Computed values

tetragonal silver aluminum telluride (P42/m) by DFT-HSE06 => V/N 38.9 Å^3/atom [observed: AgAlTe2 (I-42d): volume 29.31 Å³/atom (diffraction)]
tetragonal At2Cd (I-42d) by rev-vdW-DF2 => V/N 45.3 Å^3/atom
monoclinic AgAuSe2 (C2/m) by HISS (remark: doubtful: it relaxed to a cell whose proportions differ from the given one's by over 8%) => V/N 24.5 Å^3/atom
cubic CrCu3 (Pm-3m) by DFT-r2SCAN (remark: not the ground state) => V/N 12.5 Å^3/atom
monoclinic AgLa2Rh2 (P2/m), -1.2% isotropic strain within the (001) plane by DFT-HSE06 => V/N 23.4 Å^3/atom
Sc2Ru4ZnGa (P4/mmm) by DFT-r2SCAN => V/N 14.8 Å^3/atom
wurtzite cadmium sulphide (P63mc), +1% uniaxial strain parallel to [0001] by DFT-PBEsol => V/N 24.8 Å^3/atom [observed: unstrained CdS (P63mc): volume 25.12 Å³/atom (diffraction)]
trigonal ordered Ga0.75Al0.25As0.5Sb0.5 (P3m1) by optPBE-vdW => V/N 27.1 Å^3/atom
trigonal ClGaHg (P3m1) by r2SCAN+rVV10 => V/N 26.7 Å^3/atom
delafossite YCuO2 (R-3m) by r2SCAN+D3(BJ)-ATM => V/N 15.2 Å^3/atom
B3N2As (I-4m2), at 2.5 GPa by GFN1-xTB (tight binding) => V/N 8.2 Å^3/atom
monoclinic Cd2O8Sn3 (C2/m), external pressure of 3 GPa by DFT-PBEsol => V/N 13.3 Å^3/atom